{"formula": "AlB2-type vanadium diboride", "sg": "P6/mmm, #191", "case": "+0.8% [1-100] uniaxial strain", "xc": "GGA-PBE", "volume per atom [Å³/atom]": 7.9, "expt.": "unstrained VB2 (P6/mmm): volume 7.82 Å³/atom (diffraction)"}
{"formula": "BaBiO3", "sg": "Pm-3m", "xc": "GGA-PBEsol", "density of electronic states g(E) within roughly 0.2 eV on either side of the Fermi level [states/eV per atom]": 0.161}
{"formula": "LaBiAl₂O₆", "sg": "P-3m1, #164", "xc": "GGA-PBE", "ρ_calc [g/cm³]": 6.125, "average nearest-neighbor distance [Å]": 1.977, "unit cell dimension a [Å]": 3.656, "c lattice constant [Å]": 11.66, "Bi-site bond length averaged over the 6 nearest neighbours [Å]": 2.389}
{"formula": "WMoS4", "case": "sheet", "xc": "GGA-PBE", "CBM effective mass [mₑ]": 0.43}
{"formula": "Cs₂PtC₂", "sg": "P-3m1, #164", "case": "uniaxial ε_[0001] = +4.5%, ε⊥ = 0", "xc": "SCAN", "strain-induced change in total energy [meV/atom]": 40.61, "longitudinal stress in uniaxial tension (+) or compression (−) [GPa]": 9.547}
{"formula": "TiSTe", "case": "2D slab", "xc": "r²SCAN", "calculated band gap [eV]": 0.00}
{"formula": "Ga₂AlB₃N₆", "sg": "R3, #146", "case": "3 GPa", "xc": "rev-vdW-DF2", "unit cell dimension a [Å]": 4.902, "c lattice constant [Å]": 18.24, "ρ_calc [g/cm³]": 3.712, "average nearest-neighbor distance [Å]": 1.559}
{"formula": "WSe₃ (tungsten triselenide)", "sg": "P4/mbm, #127", "xc": "GGA-PBEsol", "remark": "doubtful: the gap is so narrow that the bands may be inverted", "hole conductivity effective mass (directional harmonic mean) [mₑ]": 0.722}
{"formula": "ordered In₀.₅Ga₀.₂₅Al₀.₂₅N", "sg": "Cm, #8", "case": "+2.4% (001) biaxial strain, out-of-plane dimension fixed", "xc": "GFN1-xTB (tight binding)", "strain-induced change in total energy [meV/atom]": 10.03, "average in-plane stress (σxx + σyy)/2 (tensile > 0) [GPa]": 4.280}
{"formula": "ordered W₀.₅Mo₀.₅", "sg": "Cmmm, #65", "case": "uniaxial ε_[001] = +1.6%, ε⊥ = 0", "xc": "EAM (force field)", "lowest ω_opt(Γ) (< 0 if imaginary) [1/cm]": 142.6}
{"formula": "SnPd₄Te₅Se₅", "sg": "P3m1, #156", "xc": "r²SCAN+rVV10", "enthalpy of formation [eV/atom]": -0.27}
{"formula": "ordered In₀.₅Al₀.₅Bi", "sg": "P-4m2, #115", "case": "+0.8% biaxial strain parallel to (001)", "xc": "rSCAN", "volume per atom [Å³/atom]": 35.9}
{"formula": "WTeSe", "case": "sheet", "xc": "GGA-PBE", "electron affinity χ [eV]": 3.50}
{"formula": "ordered In₀.₄Ga₀.₄Al₀.₂P", "sg": "Cm, #8", "xc": "GGA-PBEsol", "volume per atom [Å³/atom]": 22.1}
{"formula": "BaTaO₃", "sg": "P4/mmm, #123", "case": "4 GPa", "xc": "LDA", "density of electronic states g(E) within roughly 0.2 eV on either side of the Fermi level [states/eV per atom]": 0.234}
{"formula": "WMoS2Se2", "sg": "Pm", "case": "+1.5% biaxial strain in the (001) plane", "xc": "LDA", "CBM effective mass [mₑ]": 0.56}
{"formula": "Sb2Te3", "case": "sheet", "xc": "r²SCAN+D3(BJ)", "calculated minimum direct energy gap [eV]": 1.104}
{"formula": "ordered ZnSe₀.₄Te₀.₆", "sg": "Cm, #8", "xc": "r²SCAN", "hole conductivity effective mass (directional harmonic mean) [mₑ]": 0.255}
{"formula": "PbNi2V2O8", "sg": "R-3", "xc": "r²SCAN", "magnetization M [μ_B/atom]": 0.00}
{"formula": "ordered Sc₀.₂₅Ga₀.₅Al₀.₂₅N", "sg": "P-42m, #111", "xc": "GW (G0W0@PBE)", "calculated minimum direct energy gap [eV]": 4.011}
{"formula": "LaIn₃", "sg": "Pm-3m, #221", "xc": "LDA", "volume per atom [Å³/atom]": 25.2}
{"formula": "ordered ZnS₀.₇₅Te₀.₂₅", "sg": "P3m1, #156", "xc": "Stillinger-Weber (force field)", "remark": "without LO-TO splitting", "top zone-centre optical mode [1/cm]": 449}
{"formula": "ordered Ge₀.₂₅Si₀.₇₅C", "sg": "Pmm2, #25", "case": "-1% biaxial strain parallel to (001)", "xc": "r²SCAN+rVV10", "unit cell dimension a [Å]": 2.576, "b-axis lattice constant [Å]": 2.824, "c lattice constant [Å]": 12.22, "ρ_calc [g/cm³]": 3.829, "average nearest-neighbor distance [Å]": 1.863, "shortest C nearest-neighbour distance [Å]": 1.546}
{"formula": "24R-silicon carbide", "sg": "R3m, #160", "case": "+1.6% biaxial strain parallel to (10-10)", "xc": "PET-MAD-S 1.6 (machine-learned potential)", "volume per atom [Å³/atom]": 10.6, "expt.": "unstrained SiC (24-layer polytype, R3m): volume 10.37 Å³/atom (diffraction)"}